1. orthorhombic MoW2Si6 (C222, no. 21), -1.2% (100) biaxial strain: PBEsol longest center-to-vertex distance in the Si coordination polyhedron 2.672 Å, relative change in the (100) interplanar spacing 0.616 %
2. tetragonal ordered Zr0.5Ti0.5O2 (I-4m2, no. 119), -1.5% axial strain in the [001] direction: GW (G0W0 from PBEsol) computed smallest valence-to-conduction band gap at the same k-point 4.096 eV [expt.: unstrained Zr0.5Ti0.5O2 (alloy, Pbcn): band gap 3.65 eV (diffuse reflectance at room temperature)]
3. cubic YAlO3 (yttrium orthoaluminate) (Pm-3m, no. 221), lattice fixed to that of LaAlO3: r2SCAN lowest optical phonon frequency at Γ (imaginary shown as negative) -140.5 cm^-1
4. hexagonal MoVTe4 (P-6m2, no. 187), lattice fixed to that of WMoTe4: PBE computed bandgap energy 0.00 eV
5. orthorhombic B4N3As (Pmm2, no. 25), lattice fixed to that of B4N3P: PBE+D3(BJ) average nearest-neighbour interatomic distance 1.506 Å, mean As-site bond distance (CN = 3) 1.745 Å
6. L12 Al3Lu, lattice fixed to that of LuGa3: PW91 (remark: doubtful) average electron speed at the Fermi level 6.882 10⁵ m/s
7. In2B5P2Sb5 (Cm): PBEsol D(E) averaged from about 0.4 eV below to about 0.4 eV above E_F 0.210 states/eV per atom
8. Ti5NbC3N3 (Cm), -2.4% uniaxial strain along [100], other dimensions held: r2SCAN average nearest-neighbour interatomic distance 2.102 Å, shortest C–X distance (X in the first shell) 2.058 Å, longest center-to-vertex distance in the C coordination polyhedron 2.165 Å
9. orthorhombic ZrCoH3 (Cmcm, no. 63): LDA D(E) averaged from about 0.2 eV below to about 0.2 eV above E_F 0.484 states/eV per atom, spin polarization P close to the Fermi level 0.23 %
10. tetragonal GaInO3 (I4/mcm, no. 140), external pressure of 9 GPa: PBE0@PBE (remark: doubtful: the pseudopotential, basis or grid may have caused an error) computed bandgap energy 2.51 eV [expt.: GaInO3 (β-Ga2O3 type, C2/m) at ambient pressure: band gap 3.3 eV (approximate)]
11. hcp titanium: r2SCAN (remark: doubtful) average electron speed at the Fermi level 2.945 10⁵ m/s
12. CdIn2GeO6 (R3): SevenNet-l3i5 (machine-learned potential) V/N 12.5 Å^3/atom